First-principles data

We ran HSE06 on CuInSeS in R3m and found that its theoretical band gap with spin-orbit coupling is 0.00 eV. Measurements on CuInSeS (I-42d) find a band gap of 1.25 eV (powder, diffuse reflectance).
When Y6As5Se in C2/m is calculated with r²SCAN, the states at the Fermi level is 0.17 per eV per atom.
When orthorhombic RbLa<sub>2</sub>AuS<sub>4</sub> in Cmcm, orthorhombic is calculated with r2SCAN+rVV10, the energy above hull is 46 meV/atom, the cohesive energy is 5.04 eV/atom, the density is 5.32 g/cm³ and the formation energy with spin-orbit coupling is -1.868 eV/atom.
When cubic VCoRhCu in F-43m, cubic is calculated with r²SCAN, the largest spin moment within a sphere is 1.45 μB.
When CrFe7 in I4/mmm is calculated with r²SCAN, the plasma frequency is 4.15 eV, the rms Fermi velocity is 3.94 ×10⁵ m/s, the resistivity times mean free path is 12.6 ×10⁻¹⁶ Ω m², the lowest plasma frequency is 3.37 eV, the highest plasma frequency is 4.48 eV and the resistivity times mean free path along best axis is 11.0 ×10⁻¹⁶ Ω m².
We ran r2SCAN+rVV10 on C14H28CdN2O12S2 in P-1 and found that its energy of formation is -0.60 eV per atom.
When monoclinic Mn<sub>2</sub>FeReO<sub>6</sub> in P2<sub>1</sub>/c, monoclinic is calculated with r2SCAN+U shifted to the HSE06 gap, the theoretical onset above band gap is 0.05 eV, the onset of direct absorption at 10 per μm is 1.09 eV, the direct absorption at 589 nm is 10 per μm and the efficiency of an ideal solar cell 0.5 μm thick by direct absorption is 28.8 %.
We ran r²SCAN on hexagonal SmCdGa in P-62m, hexagonal and found that its mean interband ε2 from 800 to 2500 nm is 34.